First-principles data

* PtPd3Au2 [P4/mmm], neutral Pt on the Au site, simulation box of 24 atoms: HSE12s density of states within about 0.4 eV of the Fermi level 0.802 states/eV per atom
* AuInSn [F-43m], (110) surface, 7.0 Å film: r²SCAN surface energy 0.60 J/m2
* PdPt19Al12 [Cm]: MS-B86bl density of states within about 0.4 eV of the Fermi level 0.289 states/eV per atom
* Ti4Nb2CN5 [C2/m]: PBEsol+DMFT largest lasting moment of a d shell in the paramagnet 0.081 μB, largest instantaneous moment of a d shell 1.616 μB
* hexagonal BaBr2 [P-62m], (10-10) facet, d_slab = 21.9 Å: r²SCAN calculated smallest direct gap 4.456 eV
* Fr4HfTe4 [I-42m]: GGA-PBEsol lowest optical phonon at the zone centre (negative if imaginary) 23.78 cm⁻¹, mean electronic relative permittivity 4.351, long-wavelength refractive index (mean over directions) 2.086, birefringence (extraordinary less ordinary index) -0.004
* Mg5VRh6 [Cmmm]: r2SCAN+rVV10 (remark: doubtful: it includes the strain energy of another functional's geometry) formation energy -0.52 eV/atom
* ErVO4 [I41/a]: PET-OMat-S (machine-learned potential) volume 11.9 Å³/atom; vs measured: ErVO4 (I41/amd): volume 13.17 Å³/atom (diffraction)
* Co2Ag [P-3m1], (10-10) facet, d_slab = 6.8 Å: r²SCAN work function 4.63 eV
* Bi2STeCl2 [P3m1], Sb at the Te position, x_Sb = 25%: r2SCAN+D3(BJ) (remark: doubtful: the k-mesh, or the interpolation on it, may be too coarse) lattice constant c 12.54 Å, mean distance from the doped site to its 3 nearest neighbours 3.060 Å, change in volume per atom -0.498 %
* Ru3CoAl4, (100) film, thickness ≈ 8 Å, indexed as {110} in the underlying cubic cell: GGA-PBEsol lattice constant a 4.156 Å, lattice constant b 11.81 Å, mean distance to the nearest neighbour 2.514 Å, height between the outermost atoms 6.279 Å
* RhCu3Al6 [P3m1], (11-20) surface, 8.3 Å film: r²SCAN (remark: doubtful) density of states within about 0.2 eV of the Fermi level 0.269 states/eV per atom
* WMo3P6As2 [Cm], neutral As on the Mo site (site 3 of 3), simulation box of 36 atoms: HSE density of states within about 0.4 eV of the Fermi level 0.130 states/eV per atom
* MoNi2Si2 [P4/mbm], (100) facet, d_slab = 6.7 Å: LDA density of states within about 0.2 eV of the Fermi level 0.650 states/eV per atom
* NbPt3Al2 [P4/mmm], (101) facet, d_slab = 8.2 Å: HSE calculated band gap 0.00 eV
* Hf4Sb2AsP [P-3m1], neutral As interstitial, simulation box of 32 atoms: r²SCAN density of states within about 0.4 eV of the Fermi level 0.324 states/eV per atom